## Cl5Cs3Mn [I4/mcm], neutral chlorine self-interstitial (Cl_{i}), 36-site supercell
DD-r²SCANH results
remark: doubtful
computed widest gap near the Fermi level: 3.826 eV

## MnRh2S4 [I4_1/amd], substitutional nickel on the manganese site (NiMn), on 1 of 4 sublattice sites
B1WC results
computed widest gap near the Fermi level: 0.803 eV
computed gap between filled and empty levels: 0.803 eV
net spin moment of the cell: 3 μB
largest spin moment on one atom: 4.262 μB

## barium titanate [Pm]
HSE results
computed widest gap near the Fermi level: 3.385 eV
computed gap between filled and empty levels: 3.385 eV
measured: BaTiO3 (P4mm): band gap = 3.3 eV (n-type)

## Mo2S5Se5W3 [Cm], neutral sulfur vacancy defect (VS) (site 1 of 5), 30-site supercell
r²SCAN+D3(BJ) results
computed widest gap near the Fermi level: 0.690 eV
computed gap between filled and empty levels: 0.690 eV

## AlCu2GaTe4 [I-42m], substitutional zinc on the copper site (ZnCu), on 1 of 8 sublattice sites
HSE results
computed widest gap near the Fermi level: 0.934 eV
computed gap between filled and empty levels: 0.000 eV
measured: AlCu2GaTe4 (alloy, I-42d): band gap = 1.45 eV (nanostructure)

## La2MoO6 [I4_1/acd]
r²SCAN0 results
computed widest gap near the Fermi level: 5.201 eV
computed gap between filled and empty levels: 5.201 eV
measured: optical gap = 3.65 eV (at an unstated temperature, by reflection spectroscopy, on a powder)

## Ga2InSe2Te [P3m1], neutral gallium vacancy defect (VGa) (next to 1 In and 3 Se), 48-site supercell
DSH results
remark: doubtful
computed widest gap near the Fermi level: 0.684 eV
net spin moment of the cell: 1 μB

## In10Al4SiSb13 [P1]
HSE results
computed widest gap near the Fermi level: 0.730 eV
computed gap between filled and empty levels: 0.000 eV

## GaInN3Sc [Cc], neutral indium vacancy defect (VIn), 36-site supercell
HSE results
remark: doubtful
computed widest gap near the Fermi level: 1.439 eV

## BaO8P2Th [C2/c], neutral oxygen vacancy defect (VO) (site 2 of 4), 48-site supercell
PBE0-1/3 results
computed widest gap near the Fermi level: 6.827 eV
computed gap between filled and empty levels: 6.827 eV

## Cl6MnNa2Pb [R3]
DD-PBE0 results
computed widest gap near the Fermi level: 5.598 eV
computed gap between filled and empty levels: 5.598 eV
largest spin moment on one atom: 4.585 μB

## BaSiO3 [P212121], Ga substituting for Si, 1 in 8
DD-RSH-CAM results
remark: doubtful
computed widest gap near the Fermi level: 5.195 eV

## ClO3Tl [R3m], neutral thallium vacancy defect (VTl), 35-site supercell
DFT-LDA results
computed widest gap near the Fermi level: 4.420 eV
computed gap between filled and empty levels: 0.000 eV

## Ca3Al3Si2TaO14 [P321]
HSE results
computed widest gap near the Fermi level: 6.429 eV
computed gap between filled and empty levels: 6.429 eV

## AgBC4N4 [P-43m], Te substituting for B, 1 in 4
HSE results
computed widest gap near the Fermi level: 2.200 eV
computed gap between filled and empty levels: 1.695 eV
net spin moment of the cell: 1 μB
largest spin moment on one atom: 0.215 μB

## BiCd2O6Y [R3]
M05-2X results
remark: doubtful
computed widest gap near the Fermi level: 5.886 eV